DFT results

PBEsol gives ZnCdMgO3 (space group P3m1) (-0.5% equibiaxial strain in (0001)) a lowest optical phonon at the zone centre (negative if imaginary) of 47.83 cm⁻¹, a mean lattice thermal conductivity at 300 K of 15.21 W/(m K), a lattice thermal conductivity across the c axis at 300 K of 18.98 W/(m K), a lattice thermal conductivity along the c axis at 300 K of 7.669 W/(m K) and a mean lattice thermal conductivity at 300 K with a single isotope of each element of 16.13 W/(m K).
r2SCAN predicts that Ta8Si3C (space group P422) has a lowest optical phonon at the zone centre (negative if imaginary) of -58.21 cm⁻¹.
PBEsol gives SrBa2As2 (space group P-3m1) (remark: doubtful) a static dielectric constant of 21.0.
r2SCAN-L predicts that AlGa2Ir3 (space group P4/mmm) has a volume of 13.9 Å³ per atom.
Experimentally, unstrained KSbS2 (C2/c) has a band gap of 1.67 eV (polycrystal, 300 K, database entry flagged as not calculated). r2SCAN+D4 predicts that KSbS2 (space group C2/c) (+1.5% strain along the [010] axis, no transverse cell relaxation) has a calculated smallest direct gap of 1.923 eV.
HISS gives NbZr3N4 (space group I4/mmm) a calculated band gap of 0.00 eV.
MACE-MPA-0 (machine-learned potential) gives CuIr2W (space group I4/mmm) a shear modulus (Hill average) of 126.8 GPa, a Young's modulus (Hill average) of 334.3 GPa, an elastic constant C11 of 439.8 GPa, an elastic constant C12 of 252.4 GPa, an elastic constant C13 of 245.2 GPa and an elastic constant C33 of 398.4 GPa.
HSE06 predicts that Ni2HfSi2 (space group I4/mmm) (ε_[001] = -2%, uniaxial) has a density of states within about 0.2 eV of the Fermi level of 0.326 states/eV per atom, an energy relative to the unstrained cell of 2.599 meV/atom and a uniaxial stress, positive in tension of -3.147 GPa.
PET-OMAD-S (machine-learned potential) predicts that SnCSi3 (space group Cm) has a volume of 17.7 Å³ per atom.
As measured, unstrained AlLaO3 (perovskite, R-3c) has a band gap of 5.6 eV. LDA (VWN) predicts that rhombohedral AlLaO3 (space group R-3c) (ε_[1-100] = +2.4%, uniaxial) has a calculated smallest direct gap of 3.505 eV.
r2SCAN predicts that TaCs3SeTe3 (space group R3m) has a volume of 47.6 Å³ per atom.
PBEsol gives Fr2GeCl4 (space group I4/mmm) a bulk modulus of 20 GPa.